Simulation summary

According to GGA-PBEsol, barium trisulfide (BaS$_{3}$) (Aea2) (under uniaxial strain of +1.2% in the [010] direction) has a volume of 27 Å³ per atom. As measured, unstrained BaS3 (P21212) has a volume of 24.16 Å³/atom (diffraction). At the rev-vdW-DF2 level, Hf2 Se3 Te1 (Cm) shows a volume of 27 Å³ per atom. According to PET-MAD-S 1.6+D3(BJ) (machine-learned potential), bismuth oxide (Bi$_{2}$O$_{3}$) (P$\bar{4}$2$_{1}$c) has a volume of 17 Å³ per atom. When Bi2O3 (P-421c) is measured, the volume is 16.88 Å³/atom (diffraction). At the GGA-PBEsol level, Pb3SnSe3Te (R3m) (-1% biaxial strain in the (0001) plane) shows a volume of 29 Å³ per atom. According to BEEF-vdW, BaCF (C2/m) (+2.4% biaxial strain in the (001) plane) has a volume of 23 Å³ per atom. At the PET-MAD-S 1.6 (machine-learned potential) level, SrSn2Bi (P4/mmm) shows a volume of 30 Å³ per atom. According to MACE-MPA-0 (machine-learned potential), Hg1 Pb3 S3 Se1 (R3m) has a volume of 26 Å³ per atom. At the PET-OMat-S (machine-learned potential) level, NbS (P63/mmc) (started as wurtzite) shows a volume of 19 Å³ per atom. Measurements on NbS (P63/mmc) find a volume of 15.42 Å³/atom (diffraction). At the PET-OMAD-S (machine-learned potential) level, CaHgO2 (R-3m) (+1.5% uniaxial strain along [11-20]) shows a volume of 17 Å³ per atom. According to DFT-LDA, Ag2GeS3 (Imm2) has a volume of 21 Å³ per atom. Experiment gives Ag2GeS3 (Cmc21) a volume of 22.06 Å³/atom (diffraction). At the DFT-LDA level, wurtzite MgSe (P63mc) shows a volume of 25 Å³ per atom. At the MACE-MPA-0 (machine-learned potential) level, Mg3 S2 Se2 Te2 Zn3 (P1) shows a volume of 26 Å³ per atom.